Formula	Symmetry	System	expt.	Method	Remark	Result
CoB	Pnma, No. 62	double counting: fixed, bands: r2scan, kelvin: 600	CoB (Pnma): band gap 0 eV (a metal, no gap)	r²SCAN+DMFT at 600 K with a fixed double counting, paramagnetic	-	gap in the paramagnetic DMFT spectral function 0.0 eV; mass enhancement m*/m from DFT+DMFT 1.30
Mo₃Fe₅O₁₂	R3̄, No. 148	-	-	r²SCAN+U	the magnetic order is undecided	largest local moment 3.92 μB; μ_0M_s 0.00 T; energetic preference for ferromagnetism over the lowest-lying alternative ordering -259.5 meV per magnetic atom
V₂O₅	Cm, No. 8	-	V2O5 (Pmmn): smallest direct gap 2.3 eV (powder, diffuse reflectance)	HSE06 hybrid DFT	-	calculated smallest direct band-gap energy Eg,dir 1.46 eV
SnCuP	C2/m, No. 12	-	-	r²SCAN+rVV10	-	net spin moment 0.00 Bohr magnetons per atom
Fe7Al8	P4/mmm	-	-	r2SCAN meta-GGA	-	largest local moment 2.27 μB; μ_0M_s 0.09 T; absolute DOS spin polarization at EF 4 %
ZnNiSb2O5	P-1	-	-	r²SCAN+U+rVV10	-	formation energy per atom -1.41 eV atom⁻¹
BeCoW	Imma, No. 74	double counting: fixed, bands: r2scan, kelvin: 600	-	r²SCAN+DMFT at 600 K with a fixed double counting, paramagnetic	-	gap in the paramagnetic DMFT spectral function 0.0 eV; mass enhancement m*/m from DFT+DMFT 1.28; coefficient of the T-linear electronic heat capacity per formula unit in DMFT 10.6 mJ/(mol K²); largest PM-state long-lived site magnetic moment along one axis calculated with DMFT 0.27 μB; largest equal-time local moment ⟨m_z²⟩^(1/2) from dynamical mean-field theory (DMFT) 1.40 μB
β-SiC	-	-	formation enthalpy -65.3 kJ/mol (cubic, beta, 298.15 K)	r²SCAN+rVV10	-	formation energy per atom -0.32 eV atom⁻¹
WMnSrO₆	P2₁/c, No. 14	-	-	r²SCAN+U	the magnetic order is undecided	largest local moment 2.36 μB; μ_0M_s 0.31 T; energetic preference for ferromagnetism over the lowest-lying alternative ordering 0.0 meV per magnetic atom
Ni₂Th	P6/mmm, No. 191	-	volume 17.50 Å³/atom (diffraction)	r2SCAN meta-GGA	-	volume 18.1 Å^3/atom
Cu6ZnSn	P-6m2	-	-	r2SCAN meta-GGA	-	formation energy per atom 0.00 eV atom⁻¹
LaPtCu4	F-43m	-	-	r2SCAN meta-GGA	-	density 10.66 g/cm3; E_compound − E_competing phases 111 meV atom⁻¹; atomization energy per atom 4.51 eV atom⁻¹; N(EF) 0.60 per eV per atom